double perovskite TaYSr2O6; r2SCAN meta-GGA (remark: without LO-TO splitting); ω_max(Γ): 800 cm-1
Ta5PaBa3O18 (P321); r2SCAN meta-GGA (remark: without LO-TO splitting); ω_max(Γ): 764 cm-1
InNdO3 perovskite; r2SCAN meta-GGA (remark: without LO-TO splitting); ω_max(Γ): 615 cm-1
HfCoLa2O6 (P21/c); r2SCAN+U+rVV10 (remark: without LO-TO splitting); ω_max(Γ): 701 cm-1
V3P2O8 (P21/c); HSE06 hybrid DFT (remark: without LO-TO splitting); ω_max(Γ): 1154 cm-1
LaPO4 (P21/c); HSE06 hybrid DFT (remark: without LO-TO splitting); ω_max(Γ): 1104 cm-1; vs observed: highest zone-centre phonon = 1092 cm⁻¹ (powder, 295 K, infrared absorption)
TiSc2O5 (C2/c); r2SCAN meta-GGA (remark: without LO-TO splitting); ω_max(Γ): 746 cm-1
ZrMgY2O6 (P21/c); HSE06 hybrid DFT (remark: without LO-TO splitting); ω_max(Γ): 694 cm-1
claudetite II (As2O3) (P21/c); r2SCAN meta-GGA (remark: without LO-TO splitting); ω_max(Γ): 850 cm-1; vs observed: highest zone-centre phonon = 814 cm⁻¹ (Raman)
HfGe2O6 (P42/mnm); r2SCAN meta-GGA (remark: without LO-TO splitting); ω_max(Γ): 853 cm-1
Ga5Hg4KS12 (P1); r2SCAN meta-GGA (remark: without LO-TO splitting); ω_max(Γ): 377 cm-1
BiYO3 (R-3); r2SCAN meta-GGA (remark: without LO-TO splitting); ω_max(Γ): 647 cm-1
Be2Te3O8 (C2/c); r2SCAN meta-GGA (remark: without LO-TO splitting); ω_max(Γ): 898 cm-1
TaGaO4 (C2/m); HSE06 hybrid DFT (remark: without LO-TO splitting); ω_max(Γ): 949 cm-1
V12PtMg5O36 (P-1); r2SCAN meta-GGA (remark: without LO-TO splitting); ω_max(Γ): 988 cm-1
Pa2BaO6 (Pnma); r2SCAN meta-GGA (remark: without LO-TO splitting); ω_max(Γ): 758 cm-1
ZrGa2O5 (Cmcm); r2SCAN meta-GGA (remark: without LO-TO splitting); ω_max(Γ): 798 cm-1
HfMnO3 (R3c); r2SCAN+U (remark: without LO-TO splitting); ω_max(Γ): 759 cm-1
LaHfTaO6 (P212121); HSE06 hybrid DFT (remark: without LO-TO splitting); ω_max(Γ): 860 cm-1
Ra3As2O8 (P-3); r2SCAN meta-GGA (remark: without LO-TO splitting); ω_max(Γ): 891 cm-1
ZrHf2O6 (P21/c); HSE06 hybrid DFT (remark: without LO-TO splitting); ω_max(Γ): 809 cm-1
LaScB2O6 (R-3); r2SCAN meta-GGA (remark: without LO-TO splitting); ω_max(Γ): 1242 cm-1
Hf3AlLaSr5Ge2O18 (Cm); r2SCAN meta-GGA (remark: without LO-TO splitting); ω_max(Γ): 825 cm-1
orthorhombic perovskite GaYO3; r2SCAN meta-GGA (remark: without LO-TO splitting); ω_max(Γ): 671 cm-1